{"formula": "BaSrPb2O6", "sg": "P4/mmm", "xc": "LDA", "ρ [g/cm^3]": 8.229, "mean NN distance [Å]": 2.267, "lattice constant a [Å]": 4.203, "unit cell dimension c [Å]": 8.401, "avg. NN distance at the Pb site (6 neighbors) [Å]": 2.101}
{"formula": "Sr2NbZrO6", "sg": "P4/mmm", "xc": "PBEsol", "ρ [g/cm^3]": 5.583, "mean NN distance [Å]": 2.187, "lattice constant a [Å]": 5.763, "unit cell dimension c [Å]": 4.078, "avg. NN distance at the Nb site (6 neighbors) [Å]": 2.011}
{"formula": "LaYRh6Al4", "sg": "P6/mmm", "xc": "PBE", "ρ [g/cm^3]": 7.580, "mean NN distance [Å]": 2.615, "lattice constant a [Å]": 5.667, "unit cell dimension c [Å]": 7.508, "avg. NN distance at the Al site (6 neighbors) [Å]": 2.490}
{"formula": "Mn3GaN", "sg": "Pm-3m", "xc": "LDA", "ρ [g/cm^3]": 8.192, "mean NN distance [Å]": 2.000, "lattice constant a [Å]": 3.693, "avg. NN distance at the Ga site (12 neighbors) [Å]": 2.612, "experimental value": "a = 3.885 Å (cubic, 298 K)"}
{"formula": "Au2Na", "sg": "Fd-3m", "xc": "PBEsol", "ρ [g/cm^3]": 11.68, "mean NN distance [Å]": 2.915, "lattice constant a [Å]": 7.797, "avg. NN distance at the Na site (16 neighbors) [Å]": 3.269, "experimental value": "a = 7.81 Å (Cu2Mg type (C15))"}
{"formula": "vacancy-ordered double perovskite Cs2SnCl6", "case": "(001) biaxial strain, ε = -0.75%", "xc": "r2SCAN", "ρ [g/cm^3]": 3.497, "mean NN distance [Å]": 2.724, "shortest Cl–neighbor distance in the first coordination shell [Å]": 2.452, "d_max from Cl to its first coordination shell [Å]": 2.457, "strain perpendicular to the (001) plane [%]": 0.713}
{"formula": "CaNi2Ge2", "sg": "I4/mmm", "xc": "PBE", "ρ [g/cm^3]": 5.975, "mean NN distance [Å]": 2.530, "lattice constant a [Å]": 4.096, "unit cell dimension c [Å]": 10.03, "avg. NN distance at the Ni site (4 neighbors) [Å]": 2.367}
{"formula": "Ta3Zr2CrN6", "sg": "P3m1", "xc": "PBEsol", "ρ [g/cm^3]": 11.03, "mean NN distance [Å]": 2.187, "lattice constant a [Å]": 2.963, "unit cell dimension c [Å]": 17.05, "avg. NN distance at the Zr site (6 neighbors) [Å]": 2.319}
{"formula": "B20 CoSi", "sg": "P213", "case": "+1.2% biaxial strain in the (001) plane", "xc": "PBEsol", "ρ [g/cm^3]": 6.748, "mean NN distance [Å]": 2.302, "shortest Co–neighbor distance in the first coordination shell [Å]": 2.302, "d_max from Co to its first coordination shell [Å]": 2.722, "strain perpendicular to the (001) plane [%]": -0.892, "experimental value": "unstrained CoSi (cubic, P213): density = 6.6 g/cm³"}
{"formula": "In3PAsN", "sg": "Pm", "xc": "PBE", "ρ [g/cm^3]": 5.477, "mean NN distance [Å]": 2.381, "lattice constant a [Å]": 7.040, "b [Å]": 4.048, "unit cell dimension c [Å]": 9.881, "∠(a, c) of the conventional cell [degrees]": 90.35}
{"formula": "CsPbSnI5", "sg": "Fmmm", "xc": "PBE", "ρ [g/cm^3]": 5.100, "mean NN distance [Å]": 3.221, "lattice constant a [Å]": 12.94, "b [Å]": 12.95, "unit cell dimension c [Å]": 16.98, "mean first-shell distance ⟨R⟩ for the I site [Å]": 3.216}
{"formula": "PdAuSn2", "sg": "P-3m1", "xc": "PBE", "ρ [g/cm^3]": 10.19, "mean NN distance [Å]": 2.796, "lattice constant a [Å]": 4.235, "unit cell dimension c [Å]": 5.675, "avg. NN distance at the Pd site (8 neighbors) [Å]": 2.796}
{"formula": "Si-III", "xc": "PBEsol", "ρ [g/cm^3]": 2.588, "mean NN distance [Å]": 2.336, "lattice constant a [Å]": 6.606, "shortest Si nearest-neighbor distance [Å]": 2.336, "experimental value": "density = 2.559 g/cm³ (Si-III (gamma), cubic, metastable, after pressure release), a = 6.636 Å (powder)"}
{"formula": "SnGeSbGaSe5", "sg": "P3m1", "xc": "rVV10", "ρ [g/cm^3]": 5.586, "mean NN distance [Å]": 2.820, "lattice constant a [Å]": 4.062, "unit cell dimension c [Å]": 16.18, "mean first-shell distance ⟨R⟩ for the Se site [Å]": 2.894}
{"formula": "GeTe", "sg": "Pnma", "xc": "rVV10", "ρ [g/cm^3]": 5.705, "mean NN distance [Å]": 2.893, "lattice constant a [Å]": 12.32, "b [Å]": 4.282, "unit cell dimension c [Å]": 4.421, "shortest Ge nearest-neighbor distance [Å]": 2.893, "experimental value": "GeTe (R3m): density = 6.2 g/cm³"}
{"formula": "PbSnO3", "sg": "P4mm", "xc": "rev-vdW-DF2", "ρ [g/cm^3]": 8.879, "mean NN distance [Å]": 2.152, "lattice constant a [Å]": 4.103, "mean first-shell distance ⟨R⟩ for the Sn site [Å]": 2.018, "experimental value": "PbSnO3 (phase not stated): density = 8.1 g/cm³"}